Computed values

ZnTe (zinc telluride) (space group P6422) was studied in bond-order (force field) (remark: doubtful: it relaxed to a cell whose proportions differ from the given one's by over 8%), where its mean atomic volume equals 24.6 Å³/atom. In experiments on ZnTe (F-43m), the volume is 28.22 Å³/atom (diffraction). The (110) surface of Y2ScAg (space group P4/mmm) (4.9 Å film) was studied in r²SCAN, where its work function Φ equals 2.79 eV. Within MVS, a (100)-oriented surface of PbSnO3 (lead metastannate) (space group C2/m) (thickness t = 18.8 Å) is found to have an ionization potential of 6.66 eV. Within r²SCAN, BaSr2FeSn2O9 (space group P-3m1) is found to have a magnetic moment per atom of 0.27 Bohr magnetons per atom. Within PBEsol, Sc5PSe4 (space group I4/m) is found to have a density of states within about 0.4 eV of the Fermi energy of 0.494 states/eV per atom. The (100) surface of Ag2CuSnSe4 (space group I-42m) (14.2 Å film) was studied in PBEsol, where its surface energy σ equals 0.54 J m-2. Cr (chromium) (space group Pm-3n) was studied in BEEF-vdW, where its density of states within about 0.4 eV of the Fermi energy equals 0.893 states/eV per atom. Pd3Bi (space group Pmma) was studied in HSE06 (remark: doubtful: it includes the strain energy of another functional's geometry), where its enthalpy of formation equals -0.44 eV/atom. A neutral vacancy on the Zr sublattice in Be17Zr2 intermetallic (space group R-3m) (38-atom supercell) was studied in v2-sregTM, where its density of states within about 0.4 eV of the Fermi energy equals 0.181 states/eV per atom. Within PBEsol, HfTi2SiC4 (space group P3m1) is found to have a mean atomic volume of 12.8 Å³/atom. Within PBEsol+D3(BJ), a 2D slab of As2Se3 (arsenic triselenide) (space group P-3m1) (2 ML) is found to have a me* of 0.09 m0. Within SevenNet-l3i5 (machine-learned potential), Cr2Ag2SbS6 (space group C2/m) is found to have a wavenumber of the lowest-lying optical phonon at the Brillouin zone centre (negative if imaginary) of 26.35 1/cm.